First-principles data

- Li2Mg2InGaO6 (C2): SG4 static relative permittivity 16
- HgZn4Te5 (Imm2): PBEsol compression modulus 48 GPa
- tetragonal Al1 Au2 Zn1 (P4/mmm, no. 123): LDA calculated VBM–CBM gap 0.0 eV
- trigonal Al3 Fe2 (P-3m1, no. 164), at the lattice parameters of Fe2Ga3: optB88-vdW average DOS within approximately ±0.2 eV of the Fermi level 0.792 states/eV per atom, spin polarisation of the electronic states near the Fermi level -52.28 %, largest local magnetic moment (spin contribution) 1.787 Bohr magnetons
- HfNbWAl9 (Fmm2): rev-vdW-DF2 ΔEf -0.3 eV/atom
- tetragonal Al3 Mo1 Sc4 (I4/mmm, no. 139): PBEsol+DMFT largest screened d-shell local moment in the paramagnetic phase 0.087 Bohr magnetons, maximum short-time (τ = 0) d-shell moment 1.670 Bohr magnetons, mass enhancement m*/m 1.031
- SrAl2SnO6 (R-3): r²SCAN hole conductivity effective mass (directional harmonic mean) 1.932 m0, maximum zone-centre vibrational frequency of the computational cell 649.5 1/cm
- trigonal As1 Ba1 O6 Sb1 (P312, no. 149): TM electron band mass 0.42 m0
- NbGa3 (I4/mmm), -0.8% uniaxial strain along [001]: r²SCAN (remark: doubtful) orientationally averaged unscreened plasma frequency 2.138 eV, ħω_p,c 2.215 eV
- Mn3Ge (P63/mmc): AM05 cell volume per atom 11 Å^3/atom
- HfTaNb7 (Cm): r²SCAN cell volume per atom 18 Å^3/atom
- CsIrS2 (R3m): PET-OMAD-S (machine-learned potential) Voigt–Reuss–Hill shear modulus 41.23 GPa, Young's modulus (Voigt–Reuss–Hill average) 104.5 GPa, C11 157.5 GPa, C12 54.74 GPa, C13 38.06 GPa, C33 110.4 GPa
- wurtzite AlP (P63mc), +2% biaxial strain in the (0001) plane, other dimensions held: HSE06 calculated minimum direct band gap 2.980 eV [measured: unstrained AlP (F-43m): smallest direct gap 3.62 eV]
- cubic Cu1 Rh1 Sc1 Si1 (F-43m, no. 216): LDA (VWN) average DOS within approximately ±0.2 eV of the Fermi level 0.531 states/eV per atom, ⟨vF⟩ 4.334 10⁵ m/s
- tetragonal Cl1 Cs1 F1 (I4/mmm, no. 139): r²SCAN (remark: doubtful) hole conductivity effective mass (directional harmonic mean) 5.199 m0
- LuCr2Si2 (I4/mmm): r²SCAN average DOS within approximately ±0.2 eV of the Fermi level 0.403 states/eV per atom, largest local magnetic moment (spin contribution) 2.892 Bohr magnetons
- triclinic O12 Pb3 Sr4 Zr1 (P-1, no. 2), -0.8% biaxial strain parallel to (010): PBEsol static relative permittivity 23
- cubic I6 Rb2 Te1 (Fm-3m, no. 225): HSE06 calculated VBM–CBM gap 2.0 eV [measured: I6 Rb2 Te1 (P4/mnc): optical gap 1.43 eV (optical)]
- cubic Ga1 Ge1 La2 (Fm-3m, no. 225): AM05 average DOS within approximately ±0.2 eV of the Fermi level 0.745 states/eV per atom, ⟨vF⟩ 4.296 10⁵ m/s
- orthorhombic Al1 Ni1 Sc2 (Pmm2, no. 25): optB86b-vdW ΔEf -0.5 eV/atom
- orthorhombic Al4 Cu1 Rh2 (Cmmm, no. 65): PBEsol ΘD (elastic) 468.4 K
- monoclinic ordered Cd0.25Zn0.75Se0.5Te0.5 (Pm, no. 6), -1.2% biaxial strain parallel to (010): HSE06 calculated minimum direct band gap 1.539 eV, strain energy 2.384 meV/atom, mean in-plane stress σ∥ (positive = tensile) -1.163 GPa
- triclinic Ba2 Lu1 O5 Y1 (P1, no. 1): SCAN+rVV10 (remark: doubtful: it includes the strain energy of another functional's geometry) energy relative to the composition-weighted average of Ba2Lu2O5 and Ba2Y2O5 in their Ima2 forms 0.127 meV/atom
- Sn4Ge7Si (P3m1): PBEsol lattice constant a 4.172 Å, lattice constant c 20.90 Å, crystallographic density Dx 5.330 g cm⁻³, nearest-neighbor distance averaged over all atoms 2.542 Å